First-principles data

1. tungsten dioxide, 2D form, 180°-twisted bilayer with O in the hollow position: PBE0@PBE electron affinity 4.25 eV
2. InGaSSe, 2D form: r²SCAN+D3(BJ) (remark: doubtful: it includes the strain energy of another functional's geometry) formation energy -0.63 eV per atom
3. cubic Laves phase SrPd2 (Fd-3m, #227): r²SCAN calculated band gap 0.00 eV
4. SnGe3 (Pmn21, #31): rSCAN calculated band gap 0.00 eV
5. WSeTe, 2D form: LDA (remark: doubtful) ionization energy 5.27 eV
6. ThNBr (P4/nmm): r²SCAN+SOC formation energy -2.29 eV per atom
7. ZrNbN2 (C2/m): PET-OMAD-S (machine-learned potential) volume 11.0 Å³ per atom
8. Lu2Au2SnGe (P3m1, #156), SL with (m, n) = (2, 2): PET-OMAD-S (machine-learned potential) volume 20.8 Å³ per atom
9. Zr2TaTiSi4 (Pm, #6), SL with (m, n) = (1, 1): GGA-PBEsol mean distance from Ti to its 7 nearest neighbours 2.640 Å, mean distance from Ta to its 7 nearest neighbours 2.653 Å
10. chalcopyrite silver indium selenide (I-42d, #122): PET-OMat-S+D3(BJ) (machine-learned potential) volume 27.8 Å³ per atom; vs lab value: volume 27.27 Å³/atom (diffraction)
11. KNaLi2Cl2I2 (R3m, #160), SL with (m, n) = (2, 2): PBE+D3 volume 27.1 Å³ per atom
12. platinum dioxide, 2D form, bilayer, parallel stacking, O over O: HSE06@PBE calculated smallest direct gap 3.533 eV
13. Cd2Zn2Se2TeS (P3m1, #156), SL with (m, n) = (2, 2): GGA-PBE hole mass (harmonic mean over directions) 0.221 m_e
14. Ta2HfNbV2C4 (Pm, #6), SL with (m, n) = (1, 1): r²SCAN density 10.64 g/cm³, mean distance to the nearest neighbour 2.140 Å, lattice constant a 5.395 Å, lattice constant b 3.112 Å, lattice constant c 7.498 Å, β of the conventional cell 103.8 °
15. CsCl-type CrFe, SL with (m, n) = (1, 1): r²SCAN (remark: doubtful) magnetic moment 0.96 μB per atom; vs lab value: Fe0.5Cr0.5 (alloy, Im-3m): saturation moment per atom 0.93 μB (saturation magnetisation at 0 K)
16. cubic potassium tantalate: GGA-PBE volume 13.0 Å³ per atom; vs lab value: volume 12.69 Å³/atom (298 K, diffraction)
17. MgVAsP (P-6m2, #187), SL with (m, n) = (2, 2): PET-OMat-S (machine-learned potential) elastic Debye temperature 382.9 K
18. ZrTiTa2W2 (Pmna), 2 + 2 superlattice: EAM (force field) volume 18.8 Å³ per atom
19. PrSbTe (P4/nmm, #129): GGA-PBEsol volume 28.3 Å³ per atom
20. scandium oxide (P-3m1, #164): RPBE+U electron effective mass 0.95 electron masses
21. Ga2AlInN2As2 (P3m1, #156), SL with (m, n) = (2, 2): rSCAN (remark: doubtful: differences from other cells or methods may come from unequal k-meshes, smearings or other settings) density of states within about 0.4 eV of the Fermi level 0.201 states/eV per atom
22. titanium diselenide, 2D form: optB88-vdW (remark: doubtful: it includes the strain energy of another functional's geometry) formation energy -1.08 eV per atom
23. Ca2SrMgSi2 (P21/c, #14), SL with (m, n) = (2, 2): optB88-vdW (remark: doubtful: it includes the strain energy of another functional's geometry) formation energy -0.41 eV per atom
24. gallium selenide, 2D form: LDA ionization energy 6.04 eV
25. Sn2STe (R-3m, #166): SevenNet-0 (machine-learned potential) formation energy -0.35 eV per atom
26. K2PtSe2 (Immm): LDA (remark: doubtful) hole mass (harmonic mean over directions) 1.531 m_e
27. Co6NiPd (Pmm2, #25), SL with (m, n) = (1, 1): LDA (remark: doubtful: it includes the strain energy of another functional's geometry) formation energy 0.06 eV per atom
28. Fe2Co2PdPtNi2 (Pmmm, #47), SL with (m, n) = (1, 1): PW91 density of states within about 0.4 eV of the Fermi level 0.791 states/eV per atom, spin polarisation near the Fermi level -46.78 %, largest spin moment on one atom 2.884 μB
29. tantalum disulfide, 2D form, two monolayers stacked with a 180° twist, sulfur above sulfur: PBE+D3(BJ) density of states within about 0.2 eV of the Fermi level 0.743 states/eV per atom, binding energy of the two layers 0.365 J/m²
30. PtPdSi (I-4m2, #119): rSCAN volume 15.4 Å³ per atom
31. ScSbSeTe2, 2D form: PBE+D3(BJ) (remark: doubtful) electron affinity 4.60 eV
32. Zn2Cd2S2TeSe (Fmm2, #42), SL with (m, n) = (1, 1): GGA-PBEsol volume 24.8 Å³ per atom